First-principles data

DFT (PBE) run on rock-salt KI finished: static relative permittivity = 5.9 [lab value: static permittivity 5.1 (cubic)]
r²SCAN+D4 run on BN (space group F-43m) finished: static relative permittivity = 6.9 [lab value: static permittivity 7.1 (zincblende)]
r²SCAN+D3 run on B1 BaS finished: static relative permittivity = 12.7 [lab value: static permittivity 11.3]
DFT (PBE) run on B2 CsCl finished: static relative permittivity = 10.3 [lab value: static permittivity 7.2 (table mostly at 300 K)]
HSE06+D3 run on InP finished: static relative permittivity = 11.5 [lab value: static permittivity 12.6 (zincblende, 298 K)]
BLYP run on Ba₂TbNbO₆ (space group I4/m) finished: static relative permittivity = 59.7 [lab value: Ba(Tb0.5Nb0.5)O3 (alloy): static permittivity 39 (ceramic, microwave frequency)]
r²SCAN+rVV10 run on Cs₂W₃O₉(TeO₃) (space group P6₃) finished: static relative permittivity = 21.3
DFT (PBE) run on MgO finished: static relative permittivity = 11.2 [lab value: static permittivity 9.65 (cubic, 298 K)]
r²SCAN+U+rVV10, with HSE06's ε∞ run on CdI2-type CoBr₂ finished: static relative permittivity = 6.2
PBE+U run on K2Mo2O7 (space group P-1) finished: static relative permittivity = 12.1 [lab value: static permittivity 9.8 (ceramic, microwave, cold sintered, 94.1% dense)]
r²SCAN0 run on rock-salt NaBr (space group Fm3̄m) finished: static relative permittivity = 6.0 [lab value: static permittivity 5.99 (at 2 MHz)]
PBE+D3 run on Bi2O2Se (space group I4/mmm) finished: static relative permittivity = 143.0 [lab value: static permittivity 510 (in the basal plane, oscillator fit to far-infrared reflectivity)]
RPBE run on alpha-LiIO₃ finished: static relative permittivity = 7.4 [lab value: static permittivity 6.6 (for longitudinal-wave transducer element)]
r2SCAN meta-GGA run on Ba₃ZnSb₂O₉ (space group P6₃/mmc) finished: static relative permittivity = 19.5 [lab value: static permittivity 13 (ceramic, at 7.7 GHz)]
RPBE run on NaCl-type LiBr finished: static relative permittivity = 27.7 [lab value: static permittivity 13.23 (293 K)]
HSEsol run on rock-salt CaSe finished: static relative permittivity = 10.7 [lab value: static permittivity 7.8]